1. Sn₂InRbSe₆ [P1]: hybrid DFT (HSE06) calculated VBM–CBM gap 2.16 eV
2. IrNaCs₂F₆ [Fm3̄m]: DD-r2SCANH with spin-orbit coupling calculated VBM–CBM gap 7.16 eV
3. cesium nickel trichloride [P6₃/mmc]: r2SCAN+U calculated VBM–CBM gap 3.45 eV; vs expt.: optical gap = 3.51 eV (powder, diffuse reflectance)
4. tantalum dioxyfluoride [Pmma]: DFT (r2SCAN) calculated VBM–CBM gap 3.24 eV; vs expt.: TaO2F (perovskite-type with empty A site, Pm-3m): band gap = 4.1 eV (powder, diffuse reflectance)
5. PbTl₂Br₆ [P2₁/c], non-spin-polarized: HSEsol calculated VBM–CBM gap 1.21 eV
6. iron disilicide [Fm3̄m]: DFT (PBE) calculated VBM–CBM gap 0.00 eV; vs expt.: FeSi2 (Cmce): band gap = 0.87 eV (direct, optical absorption)
7. MoMn₂O₄ [C2/c]: r2SCAN+U calculated VBM–CBM gap 0.75 eV
8. CuGaBr4 [P-42c]: hybrid DFT (HSE06) calculated VBM–CBM gap 3.11 eV
9. Mg₄Te₃S [I4̄2m]: HSEsol calculated VBM–CBM gap 2.99 eV
10. AuTlS₂ [P4/mbm]: hybrid DFT (HSE06) calculated VBM–CBM gap 0.59 eV
11. RuThTe [F4̄3m]: hybrid DFT (HSE06) calculated VBM–CBM gap 0.73 eV
12. CaKP [F4̄3m]: hybrid DFT (HSE06) calculated VBM–CBM gap 2.26 eV
13. CrAl₃O₆ [R3]: hybrid DFT (HSE06) calculated VBM–CBM gap 5.63 eV
14. lithium pertechnetate [Cmcm]: GW (G0W0@r2SCAN) calculated VBM–CBM gap 5.85 eV
15. ZnCuNi₃Mn [C2]: DFT (r2SCAN) calculated VBM–CBM gap 0.00 eV
16. BaThAs2 [R-3m]: hybrid DFT (HSE06) calculated VBM–CBM gap 0.65 eV